Computed values

PBEsol+SOC gives hexagonal close-packed Ru (at 8 GPa) a calculated band-gap energy of 0.0 eV. As measured, Ru (P63/mmc) at ambient pressure has a band gap of 0 eV (a metal, no gap).
DFT (PBE) predicts that CsAu2Br3 [Cmcm] has a calculated band-gap energy of 1.4 eV.
rSCAN predicts that ordered Hf0.75Zr0.25O2 [#25] has a calculated band-gap energy of 5.0 eV.
GW (G0W0@PBE) predicts that delafossite AgAlO2 [R-3m] has a calculated band-gap energy of 2.6 eV. As measured, it has a band gap of 3.2 eV (3-layer polytype, powder, diffuse reflectance).
DFT (PBE) predicts that CdY2S4 [#122] has a calculated band-gap energy of 1.8 eV.
GW (G0W0@PBE) gives SnPtS3Se [P3m1] (-2.4% biaxial strain in the (0001) plane, other dimensions held) a calculated band-gap energy of 1.1 eV.
HSE06@PBE gives SiO2 [C2221] (+1% biaxial strain in the (001) plane) a calculated band-gap energy of 7.5 eV. In experiments on unstrained SiO2 (phase not stated), the band gap is 9.0 eV (300 K).
LAK predicts that NbTiSi2 [#71] has a calculated band-gap energy of 0.0 eV.